Computed values

When Pd4Au3Sn (space group I4/mmm, No. 139) is calculated with r²SCAN, the unscreened Drude ħω_p is 5.55 eV, the minimum principal-axis bare plasma energy ħω_p,min is 5.30 eV, the plasmonic quality factor −ε_1/ε_2 at 633 nm is 0.35, the α_s (opaque sample) is 35 %, the visible transmittance T_vis at a film thickness of 10 nm is 28 % and the hyperbolic window width is 0.00 eV. We ran r²SCAN on Nb4SnB2As (space group P-6m2, No. 187) and found that its per-atom electron population of the occupied Nb(4d) states is 4.2, its mean energy of the filled niobium 4d states measured from the Fermi level is -2.87 eV, its per-atom electron population of the occupied Sn(5s) states is 1.4, its mean energy of the filled tin 5s states measured from the Fermi level is -7.85 eV, its per-atom electron population of the occupied Sn(5p) states is 2.6 and its mean energy of the filled tin 5p states measured from the Fermi level is -3.28 eV. We ran r2SCAN+rVV10 shifted to the HSE06 gap on Cd3BeSe4 (space group P-43m) and found that its static index of refraction (electronic only) is 2.47, its ion-clamped dielectric constant is 6.10, its index of refraction at 589 nm is 2.76, its threshold energy for direct absorption of 1 per micrometer is 2.14 eV, its calculated onset energy in excess of the band gap E_g is 0.02 eV and its threshold energy for direct absorption of 10 per micrometer is 3.30 eV. We ran r²SCAN on SrAu4Si (space group Cmcm, No. 63) and found that its optical absorption per unit volume of a small spherical particle in water between 400 and 700 nm is 25 μm²/μm³ and its optical absorption per unit volume of a small spherical particle in water between 700 and 1350 nm is 4.0 μm²/μm³. When MnNi14Cu (space group P4/mmm, No. 123) is calculated with r²SCAN, the closest Ni–Ni contact distance is 2.45 Å, the Mn–Ni nearest-neighbor distance is 2.48 Å and the Ni–Cu nearest-neighbor distance is 2.48 Å. When BaPdAl3 (space group I4mm, No. 107) is calculated with r²SCAN, the wavelength of the dip in reflectivity is 400 nm and the reflectivity at the dip is 46 %. We ran r2SCAN+U on Cs2NiF5 (space group P4/mmm, No. 123) and found that its T_MFA is 253 K, its Curie–Weiss θ is -260 K, its spin-wave bandwidth is 129 meV, its highest magnon speed is 80 km/s and its minimum spin-wave velocity is 1.7 km/s. We ran r²SCAN on CsAu(IO3)4 (space group C2) and found that its E_g (r2SCAN, no SOC) is 2.59 eV. Experiment gives CsAu(IO3)4 (C2) a band gap of 2.6 eV. When BaGaAl (space group C2, No. 5) is calculated with r²SCAN, the Ga-site V_zz is -6.97 ×10²¹ V/m², the asymmetry parameter of the electric field gradient at Ga is 0.10, the Ga quadrupolar coupling constant C_Q (absolute value) is 28.8 MHz, the highest ν_NQR(Ga) is 14.4 MHz, the Al-site V_zz is -2.35 ×10²¹ V/m² and the asymmetry parameter of the electric field gradient at Al is 0.10. When KCaVO4 (space group Cmcm, No. 63) is calculated with r²SCAN, the DOS effective mass m_d* of the conduction band is 2.1 m_e, the effective density of states at the conduction band edge at 300 K is 7.5e+19 cm^-3, the spacing of the two lowest CBs is 0.06 eV, the m_h* is 2.3 m_e, the hole density-of-states effective mass is 5.2 m_e and the hole effective density of states (Nv) at 300 K is 3e+20 cm^-3. We ran r²SCAN on Eu3BiO7 (space group P-1, No. 2) and found that its total magnetic moment per atom is 1.64 μB per atom. When Sr2Sn (space group Pnma, No. 62) is calculated with r²SCAN, the Sr–Sn nearest-neighbor distance is 3.33 Å.